Calculated properties

At the PET-OMat-S (machine-learned potential) level, CoPt3 (space group No. 12) (under biaxial strain of +3.6% in the (001) plane) (remark: without LO-TO splitting) shows an ω_max(Γ) of 190 cm⁻¹.
At the DFT (PBEsol) level, PdNiSn4 (space group No. 123) (at 6 GPa) (remark: without LO-TO splitting) shows an ω_max(Γ) of 199 cm⁻¹.
According to DFT (PBEsol), Al2SSe2 (space group No. 9) (under biaxial strain of -2% in the (010) plane) (remark: without LO-TO splitting) has an ω_max(Γ) of 485 cm⁻¹.
At the rVV10 level, TiSn2S4Se2 (space group No. 164) (remark: without LO-TO splitting) shows an ω_max(Γ) of 320 cm⁻¹.
According to HISS, vacancy-ordered double perovskite Cs2HfBr6 (keeping the Cs2HfCl6 lattice) (remark: without LO-TO splitting) has an ω_max(Γ) of 214 cm⁻¹.
At the HSE06+D3(BJ) level, 1T-NbTe2 (+1.5% uniaxial deformation along [11-20]) (remark: without LO-TO splitting) shows an ω_max(Γ) of 281 cm⁻¹. In experiments on unstrained NbTe2 (monoclinic distorted 1T, C2/m), the highest zone-centre phonon is 254.1 cm⁻¹ (Raman spectroscopy).
According to DFT (PBEsol), CsLuS2O8 (space group No. 164) (remark: without LO-TO splitting) has an ω_max(Γ) of 1262 cm⁻¹.
According to PET-OMAD-S (machine-learned potential), NbCu3 (space group No. 123) (remark: without LO-TO splitting) has an ω_max(Γ) of 239 cm⁻¹.
At the DFT (PBEsol) level, BaPbTe2 (space group R-3m) (remark: without LO-TO splitting) shows an ω_max(Γ) of 104 cm⁻¹.
According to DFT (PBEsol), In4NPAs2 (space group No. 160) (remark: without LO-TO splitting) has an ω_max(Γ) of 493 cm⁻¹.
At the DFT (PBEsol) level, BiVO4 (space group No. 88) (keeping the InVO4 lattice) (remark: without LO-TO splitting) shows an ω_max(Γ) of 862 cm⁻¹. In the lab, unstrained BiVO4 (C2/c) shows a highest zone-centre phonon of 831 cm⁻¹ (295 K, Raman scattering).
According to DFT (PBEsol), Fr2LuAgBr6 (space group No. 225) (-1.5% uniaxial deformation along [110]) (remark: without LO-TO splitting) has an ω_max(Γ) of 186 cm⁻¹.
At the SevenNet-0 (machine-learned potential) level, TiW2Sb (space group No. 131) (remark: without LO-TO splitting) shows an ω_max(Γ) of 325 cm⁻¹.
At the rVV10 level, S (space group No. 63) (at 2 GPa) (remark: without LO-TO splitting) shows an ω_max(Γ) of 704 cm⁻¹. In experiments on S (orthorhombic S8, Fddd) at ambient pressure, the highest zone-centre phonon is 470 cm⁻¹ (powder, Raman).
At the DFT (PBEsol) level, Au4Si (space group No. 121) (remark: without LO-TO splitting) shows an ω_max(Γ) of 329 cm⁻¹.
At the DFT (PBEsol) level, BaSrAg2Sb2 (space group No. 164) (remark: without LO-TO splitting) shows an ω_max(Γ) of 157 cm⁻¹.
According to DFT (PBEsol), BaCa3Ge8 (space group R32) (on the lattice of BaCa3Si8) (remark: without LO-TO splitting) has an ω_max(Γ) of 295 cm⁻¹.
At the DFT (PBEsol) level, NiAu4Cu2 (space group No. 139) (remark: without LO-TO splitting) shows an ω_max(Γ) of 240 cm⁻¹.
At the DFT (PBEsol) level, Cs2ZrCl6 (space group No. 164) (+1.5% uniaxial deformation along [1-100]) (remark: without LO-TO splitting) shows an ω_max(Γ) of 317 cm⁻¹.
According to hybrid DFT (HSE06), TiTa2Al4 (space group I4/mmm) (remark: without LO-TO splitting) has an ω_max(Γ) of 450 cm⁻¹.
At the LC-ωPBE level, Na3RbAg2Bi2 (space group No. 6) (remark: without LO-TO splitting) shows an ω_max(Γ) of 192 cm⁻¹.
At the DFT (PBEsol) level, Zn4Al3GaAs4O4 (space group No. 1) (remark: without LO-TO splitting) shows an ω_max(Γ) of 620 cm⁻¹.
According to r2SCAN+rVV10, Hf2S3Se (space group Pm) (remark: without LO-TO splitting) has an ω_max(Γ) of 325 cm⁻¹.
At the r2SCAN+D3(BJ) level, AuNCO (space group P21/m) (remark: without LO-TO splitting) shows an ω_max(Γ) of 2312 cm⁻¹.
According to PET-OMAD-S+D3(BJ) (machine-learned potential), CsRb2Au3As2 (space group No. 166) (remark: without LO-TO splitting) has an ω_max(Γ) of 235 cm⁻¹.
According to DFT (PBEsol), Hf2N2Se (space group No. 164) (remark: without LO-TO splitting) has an ω_max(Γ) of 607 cm⁻¹.
At the DFT (PBEsol) level, ZnSiO3 ilmenite (-1.5% uniaxial deformation along [1-100]) (remark: without LO-TO splitting) shows an ω_max(Γ) of 780 cm⁻¹.
At the DFT (r2SCAN) level, AgZnGaSe3 (space group Cm) (remark: without LO-TO splitting) shows an ω_max(Γ) of 266 cm⁻¹.
According to PET-OMat-S+D3(BJ) (machine-learned potential), MoSiGe (space group No. 153) (at 3 GPa) (remark: without LO-TO splitting) has an ω_max(Γ) of 376 cm⁻¹.
At the HSE12s+SOC level, Pt3Rh (space group No. 221) (at 2 GPa) (remark: without LO-TO splitting) shows an ω_max(Γ) of 213 cm⁻¹.
At the HSE06+D3(BJ) level, H4SnP2F2 (space group No. 12) (under biaxial strain of -2% in the (001) plane) (remark: without LO-TO splitting) shows an ω_max(Γ) of 2523 cm⁻¹.
According to DFT (PBEsol), Lu2Pt2Al (space group No. 71) (keeping the Lu2Ni2Al lattice) (remark: without LO-TO splitting) has an ω_max(Γ) of 446 cm⁻¹.